Computed values

When paraelectric LiNbO3 (under biaxial strain of +3% in the (0001) plane) is calculated with HSE06@PBE, the computed smallest direct gap is 4.464 eV. In experiments on unstrained LiNbO3 (R3c), the smallest direct gap is 3.9 eV (single crystal, 298 K, direct transition). When 2H-GaAs (uniaxial [0001] strain of +3.6%) is calculated with B3LYP, the computed smallest direct gap is 1.246 eV. Experimentally, unstrained GaAs (F-43m) has a band gap of 1.42 eV (300 K, bulk). We ran HSE06@PBE on cubic diamond (C) (under biaxial strain of +1% in the (001) plane) and found that its computed smallest direct gap is 6.654 eV. As measured, unstrained C (Fd-3m) has a smallest direct gap of 7.3 eV (ultraviolet reflectance with Kramers-Kronig analysis). We ran HSE06@PBE on cubic LaAlO3 in Pm-3m (+2% uniaxial strain along [001]) and found that its computed smallest direct gap is 5.106 eV. In experiments on unstrained LaAlO3 (R-3c), the band gap is 5.6 eV (single crystal, optical measurement). We ran optB88-vdW on BaTiO3 in Amm2 (-3% biaxial strain in the (001) plane) and found that its computed smallest direct gap is 2.439 eV. Experiment gives unstrained BaTiO3 (tetragonal, P4mm) a smallest direct gap of 3.13 eV (single crystal, 298 K, from k^2 extrapolation, optical absorption edge). We ran PBE+D3(BJ) on WSe3 in P4/mbm (+0.75% biaxial strain in the (001) plane) and found that its computed smallest direct gap is 0.410 eV. We ran DFT (LDA) on AgAsO2 in C2 and found that its computed smallest direct gap is 2.451 eV. When α-CsCl in Pm-3m, #221 (under biaxial strain of -1.5% in the (111) plane) is calculated with GW (G₀W₀@PBE), the computed smallest direct gap is 7.931 eV. In the lab, unstrained CsCl (Pm-3m) shows a band gap of 8.3 eV. We ran hybrid DFT (HSE06) on a 2D sheet of InSbSeTe2 and found that its computed smallest direct gap is 0.486 eV. We ran HSE06@PBE on ordered Si0.25Ge0.75O2 in Immm, #71 (under biaxial strain of -2% in the (001) plane) and found that its computed smallest direct gap is 4.313 eV. We ran DFT (LDA) on paraelectric LiTaO3 and found that its computed smallest direct gap is 3.130 eV. When LiTaO3 (R3c) is measured, the smallest direct gap is 4.9 eV (298 K). When Si2CO6 in C222, #21 is calculated with PBEsol+D3, the computed smallest direct gap is 6.085 eV. When Sc2GaAlS6 in R3, #146 is calculated with DFT (PBEsol), the computed smallest direct gap is 1.832 eV. When ordered Ge0.75Si0.25 in P-6m2, #187 is calculated with HSEsol, the computed smallest direct gap is 0.918 eV. When HfWO5 in I4mm, #107 is calculated with DFT (r2SCAN), the computed smallest direct gap is 1.946 eV. We ran DFT (PBEsol) on KI in Pm-3m, #221 (under biaxial strain of +2.4% in the (110) plane) and found that its computed smallest direct gap is 3.496 eV. In the lab, unstrained KI (rocksalt, Fm-3m) shows a band gap of 6.3 eV (80 K, direct, Γ15(3/2)-Γ1 interband threshold, optical absorption). We ran hybrid DFT (HSE06) on cubic antiperovskite Rb3AuO (remark: doubtful: the step to a band edge, which was taken from another method's bands, may not hold here) and found that its computed smallest direct gap is 1.107 eV. We ran HSE06@PBE on a 2D sheet of HfZrSiGeTe8 (uniaxially strained by +2% along a shortest lattice vector, transverse dimensions unchanged) and found that its computed smallest direct gap is 1.349 eV. We ran PBE0@PBE on cubic K2SnCl6 in Fm-3m and found that its computed smallest direct gap is 4.569 eV. When Pb2SeTe in Pmc21 (-1.5% biaxial strain in the (100) plane) is calculated with mBJ, the computed smallest direct gap is 0.520 eV. Experiment gives unstrained PbSe0.5Te0.5 (alloy, Fm-3m) a band gap of 0.3 eV (300 K, optical gap). We ran HSE03 on TiO2 in P42/nmc, #137 and found that its computed smallest direct gap is 3.761 eV. Experimentally, TiO2 (anatase, I41/amd) has a smallest direct gap of 3.5 eV. When CuAu-ordered Ga0.5Al0.5As is calculated with hybrid DFT (HSE06), the computed smallest direct gap is 1.696 eV. When GaN is calculated with GW (G₀W₀@PBE), the computed smallest direct gap is 2.820 eV. Measurements on it find a band gap of 3.5 eV (wurtzite, 300 K). When Pb3ZrTi2O9 in Pm is calculated with r2SCANh, the computed smallest direct gap is 3.365 eV. When MgZnGe2O6 in R3, #146 is calculated with GW (G₀W₀@PBE), the computed smallest direct gap is 5.535 eV. We ran GW (G₀W₀@PBE) on GaAl2P3 in P3m1 (on the lattice of GaAl2As3) and found that its computed smallest direct gap is 2.229 eV. When ordered Sn0.75Ge0.25O2 in I-42m, #121 (at 10 GPa) is calculated with DFT (r2SCAN), the computed smallest direct gap is 2.349 eV. We ran PBE0@PBE on SnGe3HfSiN8 in Pm, #6 (uniaxial [100] strain of +1.5%) and found that its computed smallest direct gap is 3.466 eV. When MgSnGe2N4 in Cm is calculated with HSE06@PBE, the computed smallest direct gap is 2.086 eV. When AlPb2NbO6 in Pmm2, #25 is calculated with mBJ, the computed smallest direct gap is 1.934 eV. We ran LAK on Cd3Be3SSe5 in P3m1 and found that its computed smallest direct gap is 1.764 eV. We ran hybrid DFT (HSE06) on ordered In0.5Ga0.5Se in P-6m2, #187 (constrained to the InGaS2 lattice) and found that its computed smallest direct gap is 1.827 eV.